Calculated properties

Crystal & Symmetry & System & Theory & Remark & Result & observed \\
\hline
monoclinic W4HfTa & C2/m, #12 & - & PBEsol & - & E_f -0.04 eV atom⁻¹ & - \\
triclinic C12H14N4O6Hg & P-1, #2 & - & HSE06+D3(BJ) & - & electron effective mass m* 1.53 m₀ & - \\
FeGe2 & I4/mcm & -0.75% uniaxial strain along [001] & WC & - & density of states N(E) averaged over approximately EF ± 0.2 eV 0.473 states/eV per atom; spin polarisation near the Fermi level -14.05 %; maximum atom-resolved spin moment 1.284 Bohr magnetons & unstrained FeGe2 (I4/mcm): ordered moment = 1 μB (for Fe, 4.2 K, approximate) \\
trigonal Ca2TeCl2 & P-3m1, #164 & - & HLE16 & doubtful & hole conductivity effective mass (directional harmonic mean) 0.948 m₀ & - \\
8H-SiC & P63mc & +1.8% shear strain between [11-20] and [1-100] & r2SCAN & - & onset energy of strong light absorption (abs. coeff. 10/μm) 5.067 eV; R at 589 nm 20.39 %; index of refraction at 589 nm 2.647; imaginary part of the refractive index at 589 nm 0.000; index of refraction at 193 nm 3.981; imaginary part of the refractive index at 193 nm 1.097 & unstrained SiC (wurtzite, P63mc): refractive index = 2.648 (at 589.5 nm) \\
tetragonal ZnIr3V2 & P4/mmm, #123 & external pressure of 4.5 GPa & LDA & - & density of states N(E) averaged over approximately EF ± 0.2 eV 0.887 states/eV per atom & - \\
monoclinic W5Cr2 & C2/m, #12 & - & r2SCAN & - & E_f 0.14 eV atom⁻¹ & - \\
C28H24N2O4Te4 & P-1 & - & rVV10 & - & electron effective mass m* 0.71 m₀ & - \\
ZnAl2O4 spinel & Fd-3m & +1.2% biaxial strain in the (111) plane & rigid-ion Morse (force field) & - & atomic volume 9.5 Å3/atom & unstrained ZnAl2O4 (Fd-3m): volume = 9.44 Å³/atom (diffraction) \\
rhombohedral NbScCaBaO6 & R3, #146 & - & HSE06 & - & calculated band-gap energy 4.81 eV & - \\
trigonal Co2Cr4CAs & P-3m1, #164 & - & PET-OMat-S (machine-learned potential) & - & atomic volume 11.3 Å3/atom & - \\
rhombohedral SnLa2Br2 & R-3m, #166 & +2% (0001) biaxial strain & rVV10 & - & atomic volume 36.6 Å3/atom & - \\